## Br [I4/mmm]
r²SCAN+rVV10 results
volume: 28.1 Å^3/atom
measured: Br (Cmce): volume 32.99 Å³/atom (170 K, diffraction)

## SnPb2TeO4Br2 [Amm2], biaxially strained by -2.4% in the (100) plane
r²SCAN+SOC results
volume: 19.6 Å^3/atom